How well do first-principles methods describe Yb2O2S (P-3m1)?

### Density
| source | value | notes |
|---|---|---|
| measured | 8.69 g/cm³ | X-ray |
| DFT-HSE06 | 8.928 g/cm³ | calculated |
| DFT-r2SCAN | 8.75 g/cm³ | calculated |

### Lattice constant a
| source | value | notes |
|---|---|---|
| measured | 3.722 Å | powder XRD |
| measured | 3.723 Å | La2O3 type |
| DFT-HSE06 | 3.691 Å | calculated |
| DFT-r2SCAN | 3.723 Å | calculated |

### Lattice constant c
| source | value | notes |
|---|---|---|
| measured | 6.5 Å | powder XRD |
| DFT-r2SCAN | 6.538 Å | calculated |
| DFT-HSE06 | 6.462 Å | calculated |